DFT results

Within MACE-MPA-0 (machine-learned potential), Mg2Sb3AsO12 (No. 35) is found to have a ΔEf of -1.86 eV/atom.
the gallium niobium nitride Ga3Nb3N8 (No. 6) was studied in PET-MAD-S 1.6 (machine-learned potential), where its lowest ω_opt(Γ) (< 0 if imaginary) equals 85.79 1/cm.
Within PBE, Cu6PtGa (P4/mmm) is found to have a theoretical bandgap energy of 0.00 eV.
the indium iron oxide InFe3O6 (No. 146) was studied in PW91+U, where its electron effective mass m* equals 2.88 mₑ.
Within HSE06@PBE, Cd2SSe (P3m1) (+1.5% biaxial strain in the (11-20) plane) is found to have a theoretical bandgap energy of 1.43 eV.
YSc3AlN5 (R3m) was studied in PBEsol, where its ΔEf equals -1.82 eV/atom.
rutile MoO2 (P42/mnm) (at 5 GPa) was studied in PBE, where its N(E) within ~0.2 eV of EF equals 0.321 states/eV per atom, its spin polarization near EF equals 60.05 % and its largest on-site spin moment equals 1.744 Bohr magnetons.
SiIn (No. 221) was studied in PBE, where its volume equals 21.3 Å^3/atom.
Within RPBE, a two-dimensional structure of SnGeS2Se2 (remark: doubtful) is found to have an electron affinity of 5.62 eV.
A two-dimensional structure of molybdic anhydride (MoO3) (-1% biaxial strain in its plane) was studied in LDA, where its theoretical minimum direct band gap equals 2.537 eV.
MgZn2O3 (Cm) (+2.4% biaxial strain in the (100) plane) was studied in PBEsol, where its electron effective mass m* equals 0.21 mₑ.
the lanthanum ruthenium scandium oxide La2RuScO6 (No. 123) was studied in PBE (remark: doubtful: it includes the strain energy of another functional's geometry), where its ΔEf equals -2.67 eV/atom.
Within PW91, In3AlAs3Bi (No. 38) (remark: doubtful: it includes the strain energy of another functional's geometry) is found to have a ΔEf of -0.17 eV/atom.
Zn2SiGeSb4 (Pc) was studied in LDA, where its volume equals 26.8 Å^3/atom.
MnNbAs2 (P-3m1) was studied in PBEsol, where its a equals 3.413 angstrom, its c lattice constant equals 6.267 angstrom, its density equals 7.820 g/cc, its average distance from each atom to its closest neighbor equals 2.472 angstrom, its shortest Mn–neighbor distance in the first coordination shell equals 2.424 angstrom and its longest Mn–X distance (X = first-shell neighbor) equals 2.424 angstrom.
Ge2SbScTe5 (P3m1) was studied in rev-vdW-DF2, where its volume equals 29.1 Å^3/atom.
Experiment gives ScFe2 (P63/mmc) a net moment of 0.773 μB/atom (at 4 K, from magnetisation isotherms, on a powder). C14 ScFe2 (P63/mmc) (+2% biaxial strain in the (0001) plane) was studied in TPSS, where its net magnetic moment μ equals 0.93 μ_B/atom.
InLiO (C2/m) (at 8 GPa) was studied in r²SCAN, where its longest In–X distance (X = first-shell neighbor) equals 2.732 angstrom and its volumetric strain equals -10.85 %.
A two-dimensional structure of Sn2SeS3 (+3% biaxial strain in its plane) was studied in revPBE, where its theoretical bandgap energy equals 1.37 eV.
Within SevenNet-0 (machine-learned potential), CsCl-type LaZn is found to have a polycrystalline longitudinal elastic wave velocity vl of 3.270 km s⁻¹, a transverse sound velocity vt of the polycrystalline aggregate of 1.454 km s⁻¹ and a θD from elastic constants of 163.8 K.
Within PBE, Cr4S3Se3 (R3) is found to have a net magnetic moment μ of 0.00 μ_B/atom.
Within CHGNet 0.3.0+D3(BJ) (machine-learned potential), Hg2SSe (No. 160) is found to have a volume of 27.5 Å^3/atom.
PdNi5Al6 (C2/m) was studied in PBEsol, where its ΔEf equals -0.70 eV/atom.
Within r²SCAN, the magnesium zinc oxide MgZn4O5 (No. 12) (-1.5% biaxial strain in the (001) plane) is found to have a volume of 9.5 Å^3/atom.
Within PBEsol, the scandium aluminum nitride ScAlN2 (No. 12) (+2% biaxial strain in the (001) plane) (remark: without LO-TO splitting) is found to have a highest phonon wavenumber at q = 0 (without LO–TO splitting) of 705 1/cm.
SiGe (P3m1) (+2% uniaxial strain along [0001], other dimensions held) was studied in PET-OMAD-S (machine-learned potential), where its strain-induced change in total energy equals 3.936 meV/atom and its uniaxial stress (+ tensile, − compressive) equals 2.893 GPa.
CuPt-ordered InGaSb2 (R3m) was studied in PBEsol (remark: without LO-TO splitting), where its highest phonon wavenumber at q = 0 (without LO–TO splitting) equals 207 1/cm.
WSTe (No. 160) (at 2 GPa) was studied in HSE06@PBE, where its theoretical bandgap energy equals 0.82 eV.
Within PBE, the indium gallium cadmium oxide InGaCdO4 (No. 160) is found to have a volume of 13.3 Å^3/atom.
ZrSiC2 (No. 156) (P3m1 order with 25% unlike pairs) was studied in HSE06@PBE, where its theoretical bandgap energy equals 1.38 eV.
Within HSE06@PBE, Al4As3PO16 (No. 82) (-1.5% uniaxial strain along [001]) is found to have a theoretical bandgap energy of 6.33 eV.
BaGaGeH (No. 156) was studied in PBE, where its ΔEf equals -0.49 eV/atom.